Crystal & Symmetry & Case & Method & Remark & Result & lab value \\
\hline
ScLaP$_{2}$ & P4/mmm & - & DFT (LDA) & - & calculated band gap 0.00 eV & - \\
Na4IrO4 & C2/m & - & hybrid DFT (HSE06) & - & volume 14.4 Å³/atom & - \\
AuLiH$_{2}$ & R$\bar{3}$m & uniaxial strain ∥ [11$\bar{2}$0]: -2% & DFT (r2SCAN) & - & energy relative to the unstrained cell 0.648 meV/atom; uniaxial stress, positive in tension -0.996 GPa & - \\
Ag$_{4}$CsRbP$_{2}$ & I$\bar{4}$m2 & - & PET-OMat-S (machine-learned potential) & - & highest zone-centre vibration of the computed cell 389.4 cm⁻¹ & - \\
AgSr$_{2}$As & R$\bar{3}$m & - & B1WC & - & calculated smallest direct gap 1.184 eV & - \\
SnLiKS$_{2}$ & C2/m & - & MS2 & doubtful: it includes the strain energy of another functional's geometry & energy of formation -1.03 eV/atom & - \\
YGeS & P4/nmm & - & PET-MAD-S 1.6 (machine-learned potential) & - & energy of formation -1.58 eV/atom & - \\
Ca2PtGaO6 & R-3 & at 4 GPa & DFT (r2SCAN) & - & lowest optical phonon at the zone centre (negative if imaginary) 62.57 cm⁻¹ & - \\
BaSrN6Cl2 & Pm & - & B3LYP+SOC & - & shear modulus (Hill average) 17.88 GPa; Young's modulus (Hill average) 45.97 GPa; highest zone-centre vibration of the computed cell 2148 cm⁻¹; energy of mixing from BaN3Cl and SrN3Cl in the P21/m structure 5.925 meV/atom; Poisson's ratio (Hill average) 0.285; longitudinal speed of sound in a polycrystal 4.258 km/s & - \\
IrRbNaKH$_{6}$ & F$\bar{4}$3m & - & hybrid DFT (HSE06) & - & mean electron mass 0.47 m_e & - \\
Ge3Si & P3m1 & -1% biaxial strain in the (0001) plane & DFT (r2SCAN) & - & strain normal to the (0001) plane 0.257 % & - \\
InZn$_{2}$AgSe$_{4}$ & I$\bar{4}$2m & (001) in-plane biaxial strain of -3% & DFT (r2SCAN) & without LO-TO splitting & top optical phonon 227 cm-1 & - \\
Ta$_{6}$C$_{5}$ & C2/m & (001) in-plane biaxial strain of -2% & r2SCAN+SOC & - & volume 11.7 Å³/atom & - \\
AgCsC$_{2}$ & P4/mmm & - & hybrid DFT (HSE06) & doubtful & hole mass (harmonic mean over directions) 0.903 m_e & - \\
Ba4SnSiS8 & Pm & - & DFT (r2SCAN) & - & lattice constant a 6.906 Å; lattice constant b 6.913 Å; lattice constant c 8.908 Å; density 3.930 g/cm³; mean distance to the nearest neighbour 2.512 Å; β of the conventional cell 108.8 ° & - \\
Zn$_{2}$PtBaSi & I4mm & - & DFT (r2SCAN) & - & resistivity times mean free path, ρλ (along c) 16.85 10⁻¹⁶ Ω m² & - \\
PbAgCl$_{3}$ & Pm & - & optB86b-vdW & - & hole mass (harmonic mean over directions) 1.148 m_e & - \\
geversite (platinum diantimonide) & - & - & DFT (LDA) & - & volume 22.5 Å³/atom & volume 22.28 Å³/atom (diffraction) \\
NiMnSi$_{4}$ & P4/mmm & - & DFT-PBEsol & - & volume 12.7 Å³/atom & - \\
PdMg$_{2}$O$_{4}$ & Cmmm & - & hybrid DFT (HSE06) & - & calculated smallest direct gap 3.540 eV; hole mass (harmonic mean over directions) 1.999 m_e & - \\
AuKCsSb & Ama2 & - & DFT (r2SCAN) & - & static permittivity 12.0 & - \\
ordered Mg$_{0.5}$Hg$_{0.5}$S & Cm & - & DFT (r2SCAN) & - & energy of formation -0.94 eV/atom & - \\
ordered In$_{0.75}$Ga$_{0.25}$P & P$\bar{4}$3m & - & PBEsol+D3(BJ) & doubtful: it includes the strain energy of another functional's geometry & energy of mixing from InP and GaP in the F-43m structure 11.69 meV/atom & - \\
InAl$_{2}$PBi$_{2}$ & P3m1 & - & DFT-PBEsol & - & elastic constant C33 92.30 GPa; elastic constant C44 18.07 GPa; Poisson's ratio (Hill average) 0.319; longitudinal speed of sound in a polycrystal 3.572 km/s; transverse speed of sound in a polycrystal 1.842 km/s; elastic Debye temperature 198.7 K & - \\
InSrClBr$_{2}$ & P2$_{1}$/m & +2.4% (001) biaxial strain, out-of-plane dimension fixed & DFT-PBEsol & - & lowest optical phonon at the zone centre (negative if imaginary) 27.22 cm⁻¹; mean electronic relative permittivity 3.837; long-wavelength refractive index (mean over directions) 1.959 & - \\
Hf2TiAg & P4/mmm & - & DFT (r2SCAN) & - & energy of formation -0.02 eV/atom & - \\
caesium hexafluorotitanate & Fm$\bar{3}$m & - & hybrid DFT (HSE06) & - & onset of strong absorption (10 per μm) 7.515 eV; reflectance at 589 nm 3.666 %; refractive index at 589 nm 1.474; extinction coefficient at 589 nm 0.000; refractive index at 193 nm 1.646; extinction coefficient at 193 nm 0.000 & - \\
ZnPbBi2 & I-42d & - & PET-OMat-S (machine-learned potential) & - & shear modulus (Hill average) 11.73 GPa; Young's modulus (Hill average) 31.31 GPa; elastic constant C11 40.14 GPa; elastic constant C12 26.25 GPa; elastic constant C13 27.13 GPa; elastic constant C33 42.80 GPa & - \\
lead polonide & F$\bar{4}$3m & - & hybrid DFT (HSE06) & doubtful: the cell is unstable against strain in DFT & elastic constant C11 26.88 GPa; elastic constant C12 23.70 GPa; elastic constant C44 -6.31 GPa & - \\
Ag2 Ba1 P2 Sr1 & P-3m1, trigonal & -3.6% equibiaxial strain in (0001), other strain components zero & hybrid DFT (HSE06) & - & calculated band gap 0.33 eV & - \\
GaAl2N3 & Cmc21 & - & DFT (r2SCAN) & - & lowest optical phonon at the zone centre (negative if imaginary) 183.2 cm⁻¹; mean lattice thermal conductivity at 300 K 112.4 W/(m K); mean lattice thermal conductivity at 300 K with a single isotope of each element 116.7 W/(m K) & - \\
Ni$_{8}$Pt$_{2}$FeMn & C2/m & - & PET-OMat-S (machine-learned potential) & - & volume 11.9 Å³/atom & - \\